DFT results

Cu3Au-type PdCu<sub>3</sub>, -0.8% equibiaxial strain in (001) / MEAM (force field) / atomic volume: 12 Å³ per atom [experiment: unstrained PdCu3 (Pm-3m): volume = 12.56 Å³/atom (diffraction)]
rutile IrO<sub>2</sub>, +2.4% equibiaxial strain in (001) / SevenNet-0 (machine-learned potential) / strain energy: 9.497 meV/atom / ⟨σ<sub>∥</sub>⟩ (tension positive): 5.981 GPa
bcc K / DFT (r2SCAN) / density of states within about 0.2 eV of the Fermi energy: 0.703 states/eV per atom / average v<sub>F</sub>: 8.987 10⁵ m/s / direction-averaged Drude plasma frequency: 4.244 eV / directionally averaged resistivity–mean free path product: 22.91 10⁻¹⁶ Ω m² [experiment: plasma energy = 3.72 eV (bcc, optical)]
ilmenite-type MgTiO<sub>3</sub> / DFT-PBEsol / calculated band gap E<sub>g</sub>: 3.6 eV [experiment: band gap = 3.7 eV (geikielite)]
beta-CoAl / DFT-PBEsol / theoretical density: 6.360 g/cm³ / mean nearest-neighbor separation: 2.442 Å / unit-cell edge length a: 2.820 Å / ⟨d<sub>NN</sub>⟩ (Co site, 8-fold coordination): 2.442 Å [experiment: density = 6.14 g/cm³ (B2, from lattice parameters), a = 2.855 Å (CsCl type)]
barium beryllium nitride (Ba<sub>2</sub>BeN<sub>2</sub>) [I4/mmm] / TPSS / calculated E<sub>g</sub>^dir: 0.891 eV
yttrium gallium nitride (YGaN<sub>2</sub>) [P-4m2], -1% equibiaxial strain in (001) / DFT-PBE / conduction-band effective mass: 0.22 mₑ
LaRu2Si2 [I4/mmm] / DFT-PBEsol / electrical resistivity at 300 K: 15 micro-ohm cm
rock-salt CsCl [Fm-3m] / DFT-PBE / G<sub>VRH</sub>: 6.07 GPa / VRH Young's modulus: 15.64 GPa / c<sub>11</sub>: 26.87 GPa / c<sub>12</sub>: 5.01 GPa / c<sub>44</sub>: 4.01 GPa [experiment: CsCl (cubic, Pm-3m): shear modulus = 10 GPa (293 K, polycrystal average from single-crystal data), Young's modulus = 25 GPa (293 K, polycrystal average from single-crystal data)]
Ag [Fm-3m] / DFT (r2SCAN) / electrical resistivity at 300 K: 2 micro-ohm cm [experiment: resistivity = 1.63 μΩ cm (293 K)]
rock-salt LiCl [Fm-3m] / DFT (r2SCAN) / conduction-band effective mass: 0.48 mₑ
W2RuCu [I4/mmm] / DFT (r2SCAN) / density of states within about 0.2 eV of the Fermi energy: 0.751 states/eV per atom / average v<sub>F</sub>: 3.585 10⁵ m/s / G<sub>VRH</sub>: 95.66 GPa / VRH Young's modulus: 258.1 GPa / c<sub>11</sub>: 342.1 GPa / c<sub>12</sub>: 299.2 GPa
beta-HgS [F-43m] / DFT (LDA) / bulk modulus: 67 GPa [experiment: HgS (cinnabar, P3121): bulk modulus = 19.4 GPa (powder, compressibility data)]
ordered In<sub>0.5</sub>Ga<sub>0.5</sub>N [P-4m2] / PBEsol on HSE06 bands + spin-orbit coupling / directionally averaged electron mobility at 300 K: 2829 cm² V⁻¹ s⁻¹ / ab-plane electron mobility μ<sub>e</sub> at T = 300 K: 2914 cm² V⁻¹ s⁻¹ / electron mobility μ<sub>e</sub> in the c direction at 300 K: 2657 cm² V⁻¹ s⁻¹ / μ<sub>n</sub> (∥ stress, 300 K): 2657 cm² V⁻¹ s⁻¹ / average electron mobility perpendicular to the stress at 300 K: 2914 cm² V⁻¹ s⁻¹ / orientation-averaged mobility of holes at 300 K: 120.8 cm² V⁻¹ s⁻¹
lead magnesium selenide (PbMgSe<sub>2</sub>) [R-3m] / PET-OMat-S (machine-learned potential) / lattice thermal conductivity (κ<sub>xx</sub> + κ<sub>yy</sub> + κ<sub>zz</sub>)/3 at 300 K: 1.189 W m⁻¹ K⁻¹ / 300 K lattice thermal conductivity (LTC) transverse to the c axis: 1.064 W m⁻¹ K⁻¹ / κ<sub>L</sub>,c(300 K): 1.438 W m⁻¹ K⁻¹ / mean κ<sub>lat</sub> of the monoisotopic crystal at T = 300 K: 1.194 W m⁻¹ K⁻¹
YVO4 [I41/amd] / PET-OMAD-S (machine-learned potential) / G<sub>VRH</sub>: 49.47 GPa / VRH Young's modulus: 132.1 GPa / c<sub>11</sub>: 238.7 GPa / c<sub>12</sub>: 49.81 GPa / c<sub>13</sub>: 83.83 GPa / c<sub>33</sub>: 306.4 GPa [experiment: Young's modulus = 133 GPa, C11 = 244.5 GPa (zircon, 300 K, ultrasonic), C12 = 48.9 GPa, C13 = 81.2 GPa, C33 = 313.7 GPa (zircon, 300 K, ultrasonic)]
beryllium cadmium zinc telluride (BeCdZnTe<sub>3</sub>) [P3m1] / TASK / harmonic mean of the directional hole effective masses: 0.338 mₑ
AlB2-type HfB2 [P6/mmm], at 10 GPa / DFT-PBE / density of states within about 0.2 eV of the Fermi energy: 0.097 states/eV per atom / direction-averaged Drude plasma frequency: 4.827 eV / in-plane Drude plasma frequency: 4.909 eV / unscreened plasma frequency along c: 4.661 eV / directionally averaged resistivity–mean free path product: 21.09 10⁻¹⁶ Ω m² / resistivity–mean free path product in the basal plane: 20.47 10⁻¹⁶ Ω m²
ordered Sc<sub>0.5</sub>Ga<sub>0.5</sub>N [P3m1], +1% equibiaxial strain in (0001) / DFT (r2SCAN) / conduction-band effective mass: 0.21 mₑ
L12 Pt<sub>3</sub>Zn / DFT-PBE / calculated band gap E<sub>g</sub>: 0.0 eV
intermetallic SrTl [Pm-3m] / DFT-PBEsol / bulk modulus: 30 GPa
Pd2Cd3 [P-3m1] / DFT (LDA) / minimum optical phonon frequency ω<sub>min</sub> at the Γ point (imaginary modes negative): 90.21 cm-1
ordered Si<sub>0.5</sub>Sn<sub>0.5</sub> [P-6m2] / DFT (LDA) (remark: doubtful: the gap is so narrow that the bands may be inverted) / harmonic mean of the directional hole effective masses: 0.131 mₑ
B1 KBr, at p = 1.5 GPa / HSE06@PBE / calculated band gap E<sub>g</sub>: 5.8 eV [experiment: KBr (Fm-3m) at ambient pressure: band gap = 7.6 eV]